Calculated properties

KRbLaAsSe4 (P2/m)
functional: DFT (PBEsol)
remark: without LO-TO splitting
ω$_{max}$(Γ): 189 cm-1

BaSrNb$_{2}$O$_{6}$ (Fm$\bar{3}$m)
functional: PBEsol+DMFT
maximum dynamically screened moment of a d shell in the paramagnetic state: 0.176 μB
largest unscreened (instantaneous) d-shell local moment: 1.490 μB
quasiparticle mass renormalisation: 1.228

Ga$_{2}$CO (R$\bar{3}$m), same cell size and shape as Al$_{2}$CO
functional: MACE-MPA-0 (machine-learned potential)
lowest Γ-point phonon frequency excluding acoustic modes (imaginary reported as negative): 17.97 cm-1

ZnMn$_{4}$S$_{2}$Te$_{3}$ (R3m)
functional: PET-OMat-S (machine-learned potential)
E$_{f}$: -0.30 eV atom⁻¹

2H-SnS$_{2}$ (P$\bar{3}$m1), +1.6% [11$\bar{2}$0] uniaxial strain
functional: r2SCAN+rVV10
volume per atom: 23.2 Å³ per atom

Y$_{2}$Ag$_{2}$Sn (P2/m)
functional: GAM
remark: doubtful: it relaxed to a cell whose proportions differ from the given one's by over 8%
density of states within about 0.4 eV of the Fermi energy: 0.728 states/eV per atom

In$_{2}$Ga$_{2}$AsSb$_{3}$ (P3m1)
functional: r2SCAN+SOC
volume per atom: 30.5 Å³ per atom

V$_{6}$N$_{2}$O (P$\bar{3}$1m)
functional: DFT (PBEsol)
volume per atom: 10.3 Å³ per atom

zinc-blende CdS (F-43m), -1.5% uniaxial strain along [111]
functional: DFT (r2SCAN)
volume per atom: 25.3 Å³ per atom
experimental value: unstrained CdS (F-43m): volume 24.81 Å³/atom (diffraction)

ScAlN$_{2}$ (P4/nmm), pressure: 4.5 GPa
functional: SOGGA
lowest Γ-point phonon frequency excluding acoustic modes (imaginary reported as negative): 198.9 cm-1

Tl2SiCl6 (Fm-3m)
functional: DFT (r2SCAN)
lowest Γ-point phonon frequency excluding acoustic modes (imaginary reported as negative): 32.65 cm-1

TaS2H (R3m)
functional: LDA (VWN)
computed band gap E$_{g}$: 1.91 eV

NaInS$_{2}$ (I$\bar{4}$2d)
functional: TM
remark: doubtful: it relaxed to a cell whose proportions differ from the given one's by over 8%
E$_{f}$: -0.93 eV atom⁻¹

N$_{4}$I$_{3}$BrCl$_{4}$ (P$\bar{1}$)
functional: r2SCAN+D3(BJ)
m$_{e}$*: 2.13 mₑ

Ta$_{3}$W$_{3}$Li$_{4}$ (Amm2)
functional: DFT (LDA)
density of states within about 0.4 eV of the Fermi energy: 0.797 states/eV per atom

InGa$_{2}$AlP$_{4}$ (C2/m)
functional: MACE-MPA-0 (machine-learned potential)
E$_{f}$: -0.05 eV atom⁻¹

body-centered cubic Mo, -0.5% [110] uniaxial strain
functional: hybrid DFT (HSE06)
density of states within about 0.2 eV of the Fermi energy: 0.442 states/eV per atom
Fermi-surface average of v$_{F}$: 9.702 10⁵ m/s

HgAl2Se2 (R-3m)
functional: hybrid DFT (HSE06)
computed E$_{g}$ (direct): 2.324 eV

ZrIr (Cmcm)
functional: r2SCAN+SOC
volume per atom: 17.7 Å³ per atom
experimental value: ZrIr (Pm-3m): volume 18.26 Å³/atom (diffraction)

Li$_{3}$YAs$_{2}$ (P$\bar{3}$m1)
functional: hybrid DFT (HSE06)
stiffness matrix element C13: 21.51 GPa
stiffness matrix element C33: 126.4 GPa
stiffness matrix element C44: 49.92 GPa
isotropic Poisson ratio (VRH): 0.171
longitudinal acoustic velocity (polycrystalline average): 5.494 km/s
v$_{t}$ (polycrystal): 3.460 km/s

Mo$_{2}$Ru$_{3}$Ag$_{2}$Rh (Amm2)
functional: DFT (LDA)
remark: doubtful: it includes the strain energy of another functional's geometry
E$_{f}$: 0.24 eV atom⁻¹

FeNi$_{2}$Cu (P4/mmm)
functional: DFT (r2SCAN)
E$_{f}$: -0.02 eV atom⁻¹

Al$_{2}$B$_{3}$N$_{5}$ (I$\bar{4}$m2), pressure: 2 GPa
functional: AM05
average electronic part of the relative permittivity: 4.771
isotropically averaged refractive index n(λ → ∞): 2.184
refractive index difference n$_{e}$ − n$_{o}$: -0.022

Nb$_{2}$V$_{2}$GeSi (P4mm)
functional: MACE-MPA-0 (machine-learned potential)
lowest Γ-point phonon frequency excluding acoustic modes (imaginary reported as negative): 94.97 cm-1

VOsPt$_{2}$ (P4/mmm)
functional: DFT (PBEsol)
K$_{0}$: 315 GPa

NbAl2C2 (R-3m)
functional: r2SCAN+SOC
density of states within about 0.2 eV of the Fermi energy: 0.248 states/eV per atom

Cr$_{2}$Ta$_{2}$C$_{3}$ (C2/m), (010) biaxial strain, ε = +1%
functional: DFT (r2SCAN)
density of states within about 0.2 eV of the Fermi energy: 0.459 states/eV per atom
elastic strain energy: 3.837 meV atom⁻¹
average in-plane normal stress (+ tensile, − compressive): 5.620 GPa

TaW$_{2}$N$_{3}$ (P31m)
functional: DFT (PBEsol)
volume per atom: 12.0 Å³ per atom

Zr$_{2}$TiN (P6$_{3}$/mmc)
functional: hybrid DFT (HSE06)
density of states within about 0.2 eV of the Fermi energy: 0.437 states/eV per atom

LaNbO$_{4}$ (P2/c)
functional: DFT (PBEsol)
static dielectric constant: 18.2
experimental value: LaNbO4 (phase not stated): static permittivity 19.3 (ceramic, sintered at 1250 C)

FrNa$_{2}$AsO$_{4}$ (I$\bar{4}$2m)
functional: PET-MAD-S 1.6 (machine-learned potential)
remark: without LO-TO splitting
ω$_{max}$(Γ): 772 cm-1

HfS$_{3}$ (P2$_{1}$/m)
functional: N12
computed band gap E$_{g}$: 1.18 eV
experimental value: optical gap 2.8 eV (ZrSe3 type, optical absorption)